cubic BaF$_2$ (space group #225), pressure: 8 GPa | r²SCAN | V/N: 17.9 Å3/atom [lab value: BaF2 (Fm-3m) at ambient pressure: volume 19.86 Å³/atom (diffraction)]
RuO2 (space group P42/mnm), +3% biaxial strain in the (001) plane | r²SCAN | V/N: 10.8 Å3/atom [lab value: unstrained RuO2 (P42/mnm): volume 10.46 Å³/atom (diffraction)]
tetragonal KNaTe (space group #129) | LDA | V/N: 32.2 Å3/atom [lab value: KNaTe (Pnma): volume 33.78 Å³/atom (diffraction)]
rhombohedral InBPSb (space group #160), biaxially strained by -1.5% in the (0001) plane | optB88-vdW | V/N: 22.4 Å3/atom
B2 ScAg (space group Pm-3m) | LAK | V/N: 21.2 Å3/atom [lab value: volume 19.86 Å³/atom (diffraction)]
alpha-GeTe | SevenNet-l3i5 (machine-learned potential) | V/N: 28.4 Å3/atom [lab value: GeTe (Fm-3m): volume 27.27 Å³/atom (diffraction)]
rhombohedral Sb, biaxially strained by -1% in the (0001) plane | PBE | V/N: 32.2 Å3/atom [lab value: unstrained Sb (R-3m): volume 30.14 Å³/atom (diffraction)]
tetragonal Na$_2$HgS$_2$ (space group #139) | PBE | V/N: 26.9 Å3/atom
hexagonal AgCu$_2$Al (space group #187) | PBE | V/N: 16.7 Å3/atom
AlB2-type NbB2 (space group P6/mmm) | PBE | V/N: 9.3 Å3/atom
Na3AgBr4 (space group Pm-3m) | PBE | V/N: 26.6 Å3/atom
Heusler LiNi$_2$Sn | r²SCAN | V/N: 13.2 Å3/atom [lab value: volume 13.25 Å³/atom (diffraction)]
Pt (space group Fm-3m) | PW91 | V/N: 15.6 Å3/atom [lab value: volume 15.09 Å³/atom (diffraction)]
trigonal AuCuSn$_2$ (space group #164) | PBE | V/N: 21.5 Å3/atom
wurtzite ZnS (space group #186), biaxially strained by +1.5% in the (0001) plane | LDA | V/N: 19.1 Å3/atom [lab value: unstrained ZnS (P63mc): volume 19.81 Å³/atom (diffraction)]
Li3Sb (space group Fm-3m), +1.6% biaxial strain in the (001) plane | LDA | V/N: 16.7 Å3/atom [lab value: unstrained Li3Sb (Fm-3m): volume 17.75 Å³/atom (diffraction)]
W | MS2 | V/N: 15.6 Å3/atom [lab value: volume 15.85 Å³/atom (diffraction)]
Heusler MgNi$_2$In (space group #225) | PET-OMAD-S (machine-learned potential) | V/N: 14.2 Å3/atom
rhombohedral GaAlN$_2$ (space group #166) | LDA | V/N: 8.6 Å3/atom
K2PdC2 (space group P-3m1), +0.5% uniaxial strain along [0001] | PBEsol | V/N: 23.5 Å3/atom
cubic La$_4$Sb$_3$P (space group #221) | PET-OMAD-S (machine-learned potential) | V/N: 32.3 Å3/atom
rhombohedral PtCoO$_2$ (space group #166), biaxially strained by +3% in the (0001) plane | PBE+U | V/N: 11.0 Å3/atom
AuPdIn (space group F-43m) | PET-MAD-S 1.6 (machine-learned potential) | V/N: 20.8 Å3/atom
perovskite KTaO$_3$, pressure: 6 GPa | LDA | V/N: 12.0 Å3/atom [lab value: KTaO3 (Pm-3m) at ambient pressure: volume 12.69 Å³/atom (298 K, diffraction)]